Computed values

Compound  Space group  Theory  Volume [Å³ per atom]  experiment
Li5I2Br3  #139  r2SCAN  23.6  -
MgPdAl intermetallic  #62  PBE  17.1  -
lead iodide PbI2  #62  r2SCAN+rVV10  38.6  PbI2 (R-3m): volume = 41.84 Å³/atom (diffraction)
ScO2H  #36  r2SCAN+rVV10  10.5  -
LaBrCl  #129  r2SCAN+rVV10  26.8  -
yttrium zinc germanide YZnGe  #187  r2SCAN  20.3  -
thallium yttrium telluride TlYTe2  #166  r2SCAN+rVV10  34.1  -
Si3P2S7  #5  optB86b-vdW  25.1  -
barium lutetium telluride BaLuTe2  #166  r2SCAN+rVV10  33.5  -
Ir3Pd3Pt4H2  Pmm2  PBEsol  12.7  -
Li2CeBr2Cl4  C2/m  r2SCAN+rVV10  25.6  -
alpha-Ge3N4  -  r2SCAN  12.4  -
SrLa5Cd2  P4/mmm  r2SCAN  34.5  -
Al4Sb2O9  #165  r2SCAN  12.7  -
K2Li2Th3P4  P3m1  r2SCAN  27.9  -
rubidium copper vanadium sulfide RbCu2VS4  #40  r2SCAN  22.9  volume = 22.71 Å³/atom (293 K, diffraction)
nickel hafnium selenide NiHfSe2  #156  r2SCAN  22.5  -
AlSO2Cl3  #2  r2SCAN+D4  22.3  volume = 22.58 Å³/atom (168 K, diffraction)
SrPt2Al2 intermetallic  #129  r2SCAN+rVV10  19.5  -
TiCu5 intermetallic  #216  r2SCAN  12.5  -
rubidium copper phosphide RbCu2P  #166  r2SCAN  21.8  -
D022 Pt3Ta  #139  r2SCAN+rVV10  15.4  Pt3Ta (Pmmn): volume = 15.39 Å³/atom (diffraction)
TlCs2AsO3  #160  r2SCAN  25.5  -
Zr3AsSe3  #221  r2SCAN  22.6  -
beta-Zr2N2S  -  r2SCAN  14.6  volume = 14.47 Å³/atom (diffraction)
Rb2ZrOS2  Cmcm  r2SCAN+rVV10  27.6  -
iron niobium nitride FeNb3N3  #51  r2SCAN  11.6  -
lithium vanadium gold hydride Li2V8Au3H7  #119  r2SCAN  10.4  -
platinum beryllium gallium silicide Pt2BeGa2Si  #160  r2SCAN  15.9  -
RbCs2SbO3  #198  r2SCAN  26.4  -
SrSiN2  #14  r2SCAN+rVV10  13.6  volume = 13.71 Å³/atom (150 K, diffraction)
bismuth tantalum molybdenum sulfide BiTaMo2S6  #12  optB86b-vdW  20.1  -